DFT results

| crystal | symmetry | case | functional | remark | work function [eV] | expt. |
|---|---|---|---|---|---|---|
| ordered W₀.₅Mo₀.₅ (100) | Cmmm, No. 65 | 6.3 Å film | GGA-PBE | - | 4.0 | - |
| iron diarsenide (FeAs₂) | - | (100)-oriented slab, about 10 Å thick | GGA-PBEsol | - | 4.7 | - |
| NiZn | - | (110)-oriented slab, about 8 Å thick, with Fe for the outermost Zn | GGA-PBEsol | - | 4.7 | - |
| SrSnP (100) | P4/nmm, No. 129 | 4.3 Å film | GGA-PBEsol | - | 3.4 | - |
| GeSSe | P3m1, No. 156 | 2D form, 4 layers | LDA | doubtful | 5.7 | - |
| Pt₃Te₂ | I4/mmm, No. 139 | 2D form, 3 layers | rev-vdW-DF2 | - | 3.5 | - |
| Ti₂CuAl (110) | Pmmm, No. 47 | 7.0 Å film | GGA-PBE | - | 4.3 | - |
| PdTeSe (010) | C2/m, No. 12 | 5.9 Å film | RPBE | - | 4.9 | - |
| AgCuS2 | P21/c | (010) surface, 4.7 Å film | GGA-PBE | - | 5.9 | - |
| indium metal (In) | - | (0001)-oriented slab, about 14 Å thick | GGA-PBE | - | 3.9 | - |
| W₂MoS₃Se₃ | - | substitutional P impurity at the S site (site 2 of 3) in a sheet, 1 in 9 | GGA-PBEsol | doubtful | 5.4 | - |
| PdNiGeSi (100) | Pmn2₁, No. 31 | 6.9 Å film | r²SCAN | - | 4.6 | - |
| L10 PdAu (110) | P4/mmm, No. 123 | 10.0 Å film | LDA | - | 5.7 | - |
| monoclinic cobalt monogermanide (100) | - | 17.1 Å film | GGA-PBE | - | 4.5 | - |
| simple cubic germanium (001) | - | 16.3 Å film | r²SCAN | - | 4.3 | Ge (diamond, Fd-3m): work function 4.7 eV ((001) face, UPS) |
| elemental silver (Ag) | - | (10-10)-oriented slab, about 10 Å thick | PW91 | - | 4.4 | - |
| Sc2VN3 | P-3m1 | (10-10) surface, 7.9 Å film | LDA | - | 3.2 | - |
| TlGaSeTe | R3m, No. 160 | 2D form, 3 layers | r2SCAN+D3(BJ) | doubtful | 3.8 | - |
| antifluorite dimagnesium plumbide (110) | - | 14.7 Å film | GGA-PBE | doubtful | 3.6 | - |
| YCBr | C2/m, No. 12 | 2D form, 2 layers | PBE+D3(BJ) | - | 4.5 | - |
| CaAg (100) | Cmcm, No. 63 | 6.1 Å film | GGA-PBE | - | 3.3 | - |
| TiSSe | - | 2D form | LDA | - | 5.7 | - |
| Bh CoPt (11-20) | - | 8.0 Å film | GGA-PBEsol | - | 5.1 | - |
| VTaC₂ (11-20) | R-3m, No. 166 | 7.7 Å film | GGA-PBEsol | - | 4.1 | - |
| Ru₂Ni (11-20) | P-3m1, No. 164 | 3.9 Å film | GGA-PBE | - | 4.3 | - |
| Tl2O | - | F substituting for O in a sheet, 1 in 12 | r²SCAN | doubtful | 3.5 | - |
| CoAl₂ (11-20) | P-3m1, No. 164 | 6.9 Å film | AM05 | - | 3.9 | - |
| Ti | Fm-3m | (110) surface, 10.0 Å film | GGA-PBEsol | - | 3.4 | Ti (P63/mmc): work function 4.33 eV (clean surface in vacuum) |
| Sn₂PbSi (11-20) | R3m, No. 160 | 4.5 Å film | GGA-PBEsol | - | 4.3 | - |
| B2 SrCd (110) | - | 11.2 Å film | r²SCAN | - | 2.8 | - |
| Fe₄Co (001) | C2/m, No. 12 | 10.3 Å film | GGA-PBEsol | doubtful | 4.8 | - |
| nickel monosilicide (NiSi) | - | (001)-oriented slab, about 9 Å thick, with Pt for the outermost Ni | optB88-vdW | - | 5.1 | - |